Simulation summary

## hexagonal PtIr2Cu3 (P-6m2), on the lattice of PtNi2Cu3
PBEsol+SOC results
calculated band gap: 0.00 eV

## In3Se2S2 (C2/m)
HSE06 results
calculated band gap: 0.00 eV

## MgTiZn (P4/nmm)
HISS+SOC results
calculated band gap: 0.00 eV

## orthorhombic KNaAu2Se2 (Amm2)
HSE06 results
calculated band gap: 2.53 eV

## LaGa3 (Pmmn)
PBEsol results
calculated band gap: 0.00 eV

## IrRhCdPb (F-43m), on the lattice of IrRhCdGa
HSE06 results
calculated band gap: 0.00 eV

## SrZnO2 (R-3m)
LDA+U results
calculated band gap: 2.29 eV
observed: SrZnO2 (Pnma): band gap = 3.95 eV (nanostructure, optical absorption edge)

## orthorhombic Ru7Rh (Cmm2)
HSE06 results
calculated band gap: 0.00 eV

## tetragonal La4AgAl (P4/mmm)
HSE06 results
calculated band gap: 0.00 eV

## In2BP3 (I-4m2)
M11 results
calculated band gap: 5.38 eV

## orthorhombic MgSn2S2Se (Immm)
r²SCAN0 results
calculated band gap: 1.23 eV

## orthorhombic BaSrAlGe (Amm2)
LDA results
calculated band gap: 0.00 eV

## monoclinic YScGe2O7 (C2)
optB88-vdW results
calculated band gap: 4.23 eV

## tetragonal Bi2O2Se (I4/mmm), +1% uniaxial strain along [100], other dimensions held
HSE06 results
calculated band gap: 0.97 eV

## tetragonal Rb2MgGeTe4 (I-42m)
B3LYP results
calculated band gap: 1.99 eV

## In4GaAs3Sb2 (R3m)
B3LYP results
calculated band gap: 0.35 eV